| formula | space group | case | method | remark | result | experimental value |
|---|---|---|---|---|---|---|
| Ru$_{6}$Pt (11$\bar{2}$0) | No. 166 | t$_{film}$ = 4.0 Å | r2SCAN+SOC | doubtful | near-Fermi-level density of states (DOS, window half-width ≈ 0.2 eV) 1.246 states/eV per atom | - |
| NaLiSeO$_{4}$ (100) | No. 82 | t$_{film}$ = 7.9 Å | PBEsol | - | conduction band minimum below the vacuum level 3.64 eV | - |
| ordered HfAs$_{0.5}$P$_{0.5}$ | No. 166 | Ta on the Hf site, 1/32 substitution | PBEsol | - | near-Fermi-level density of states (DOS, window half-width ≈ 0.4 eV) 0.393 states/eV per atom | - |
| Cs$_{3}$Rb$_{2}$AuSb$_{2}$ | No. 166 | - | PBEsol | - | bulk modulus K 15 GPa | - |
| WPd3Cu2 | P4/mmm | (110) surface, 5.9 Å film | PBEsol | - | work function Φ 4.91 eV | - |
| chalcopyrite CuBSe2 | I-42d | - | r2SCAN | - | unit-cell edge length a 5.292 Å; unit cell dimension c 9.666 Å | - |
| TiMo$_{3}$Se$_{7}$Te | No. 1 | neutral Mo antisite on the Se site (site 2 of 7), 24-atom host supercell | r2SCAN | - | near-Fermi-level density of states (DOS, window half-width ≈ 0.4 eV) 0.271 states/eV per atom | - |
| Cs2Ag2TiS4 | P42/mcm | Zr substituting for Ti, 1 in 4 | HSE06 | - | theoretical widest band gap in the vicinity of the Fermi level 2.604 eV; theoretical energy gap between occupied and unoccupied states 2.604 eV | undoped Cs2Ag2TiS4 (P42/mcm): band gap = 2.44 eV (optical absorption) |
| ordered Cs$_{0.25}$Rb$_{0.25}$Li$_{0.5}$Br | No. 44 | - | TASK | doubtful | hole conductivity effective mass (directional harmonic mean) 1.362 mₑ | - |
| Ta$_{6}$WCo$_{5}$ | No. 71 | - | PBEsol+DMFT | not the ground state | maximum long-time d-shell magnetic moment in the paramagnetic phase 0.816 μ_B; maximum equal-time d-shell moment 1.587 μ_B; mass enhancement m*/m 2.022 | - |
| ScMnFeB2 | I-4m2 | neutral N interstitial, 25-atom cell | PBEsol | - | maximum displacement of a host atom from its unrelaxed position 0.483 Å | - |
| Ti3Mn5 | Im-3m | - | RPA@PBEsol | doubtful: it includes the strain energy of another functional's geometry | enthalpy of formation -0.17 eV atom⁻¹ | - |
| ordered Mg$_{1.5}$Cd$_{0.5}$SnO$_{4}$ | No. 12 | Sb on the Sn site, 1/4 substitution | PET-OMat-S (machine-learned potential) | - | ΔE$_{sub}$ 1.49 eV | - |
| Sc$_{2}$TiZnN | No. 123 | - | PBEsol | - | theoretical bandgap 0.00 eV | - |
| MgBeSn$_{2}$As$_{4}$ (100) | No. 82 | t$_{film}$ = 5.8 Å | PBEsol | - | theoretical min. direct gap 0.491 eV | - |
| Pd9PtAl4 | P1 | far pair | HSE06 | - | near-Fermi-level density of states (DOS, window half-width ≈ 0.4 eV) 0.263 states/eV per atom | - |